formula	space group	system	theory	remark	result	experiment
Sn3Pd2RhYLa2	-	thin film exposing the (010) face, ~13 Å thick ({10-10} of the parent hexagonal lattice), outermost La replaced by Lu	GGA-PBEsol	-	average nearest-neighbour interatomic distance 2.782 Å; out-of-plane distance between the outermost atoms 11.03 Å; substituent–host NN distance in the slab 2.678 Å	-
Co3ZrSi2	#191	-	vdW-DF2	-	density of electronic states g(E) within roughly 0.4 eV on either side of the Fermi level 0.684 states/eV per atom	-
HfBa6O8	#225	-	SevenNet-0 (machine-learned potential)	-	ΔH_f -2.79 eV atom⁻¹	-
GeSiCSn	#25	(100) face, 12.6 Å slab	GGA-PBEsol	-	surface formation energy 0.68 J m-2	-
Sc2Ga3AlN6	Cmmm	(010) surface, 19.2 Å film	HSE	-	surface formation energy 0.84 J m-2	-
Pd4SiP	I41/amd	(110) surface, 8.0 Å film	r²SCAN	-	vacuum work function 4.86 eV	-
Hg4Cd2S3Se3	#8	-	HSE	-	power reflection coefficient at 589 nm 23.77 %; n at 589 nm 2.824; extinction coefficient k at 589 nm 0.444; n at 193 nm 2.429; extinction coefficient k at 193 nm 1.753	-
FeRh4ZnSn2	P4/mmm	-	GGA-PBEsol	-	total magnetic moment per atom 0.49 μ_B/atom	-
InAg2Au	#119	(100) face, 4.2 Å slab	r²SCAN	-	surface formation energy 0.82 J m-2	-
delafossite AgAlO2	R-3m	-	GW (G0W0 from HSE06)	-	computed maximum bandgap in the neighbourhood of the Fermi energy 3.284 eV; computed gap between the highest occupied and lowest unoccupied levels 3.284 eV	optical gap 3.6 eV (powder, diffuse reflectance)
Al2GaY	#123	In-on-Al substitution, substituted fraction x = 1/16	GGA-PBEsol	-	substitution energy 0.10 eV	-
Fe5Ta4Sc	#123	(110) face, 8.6 Å slab	r²SCAN	-	density of electronic states g(E) within roughly 0.2 eV on either side of the Fermi level 0.830 states/eV per atom; spin polarisation in the vicinity of the Fermi level 5.12 %; largest local spin magnetic moment μ_spin 2.376 μ_B	-
Al9TaTi2	#12	(100) face, 20.5 Å slab	BEEF-vdW	-	vacuum work function 4.44 eV	-
Al2S2Se	#109	-	GGA-PBEsol	-	elastic-constant Debye temperature T_D 305.4 K	-
Sn3ZrO8	#121	-	HSE12	doubtful: it includes the strain energy of another functional's geometry	E_mix (ref. ZrO2 and SnO2, both P42/nmc) -7.258 meV atom⁻¹	-
HfTiNbSn	-	(110) film, about 12 Å thick	GGA-PBEsol	-	computed bandgap energy 0.00 eV	-